Calculations on Sr2CeWS6 (space group P4/mmm) with PBEsol (remark: doubtful) yield a highest spin moment of any atom of 0.293 μB.

Calculations on RhSi (rhodium silicide) (space group P21/c, no. 14) (-3.6% strain applied along the [001] axis) with PBE (remark: doubtful: the average over energy may be far from the value at the Fermi level itself, and can even change the other way) yield a DOS near E_F (about ±0.2 eV) of 0.085 states/eV per atom.

With PBEsol, we obtain for ordered PbS0.5Te0.5 (space group P3m1, no. 156) a formation energy per atom of -0.39 eV atom⁻¹.

With PBEsol, we obtain for monoclinic Nb6C5 (space group C2/m) (-1.2% biaxial strain in the (001) plane) a maximum distance from C to its first-shell neighbors of 2.236 Å and an out-of-plane strain normal to (001) of 0.832 %.

With PBE+D3(BJ), we obtain for ordered ZnS0.2Se0.8 (space group R3m, no. 160) ((0001) plane strained biaxially by +1%) a theoretical band gap of 1.39 eV. When ZnS0.2Se0.8 (P63mc) is measured, the band gap is 2.84 eV (nanostructure, UV-vis absorption edge).

With SevenNet-0 (machine-learned potential), we obtain for YMoSi (space group P4/nmm) a lowest optical phonon frequency at Γ (imaginary shown as negative) of 99.61 cm⁻¹.

Calculations on VMoN2 (space group P-3m1, no. 164) with PBEsol yield a DOS near E_F (about ±0.2 eV) of 0.467 states/eV per atom and an avg. Fermi velocity v_F of 5.002 10⁵ m/s.

With PBEsol, we obtain for ordered Na0.5Li0.5S (space group P3m1, no. 156) (remark: without LO-TO splitting) a highest-frequency Γ mode without LO–TO splitting of 457 cm⁻¹.

With WC, we obtain for BaSrRu2O6 (space group P4/mmm, no. 123) ((001) plane strained biaxially by -3%) a DOS near E_F (about ±0.2 eV) of 0.729 states/eV per atom.

With PBE, we obtain for a 2D sheet of ordered Zr0.5Ti0.5Se2 (-1.6% in-plane biaxial strain) a workfunction of 5.33 eV.

Calculations on CoPt (space group Pm-3m, no. 221) with PBEsol yield a DOS near E_F (about ±0.2 eV) of 1.711 states/eV per atom, an avg. Fermi velocity v_F of 2.299 10⁵ m/s, a spin polarisation in the vicinity of the Fermi level of -81.76 % and a highest spin moment of any atom of 1.886 μB. Experiment gives CoPt (P4/mmm) an ordered moment of 1.7 μB (powder, for Co, neutron diffraction).

With MACE-MPA-0 (machine-learned potential), we obtain for Sb2InP3 (space group P-6m2, no. 187) an elastic modulus C11 of 54.28 GPa, an elastic modulus C12 of 59.71 GPa, an elastic modulus C13 of 24.32 GPa, an elastic modulus C33 of 86.16 GPa and an elastic modulus C44 of 18.57 GPa.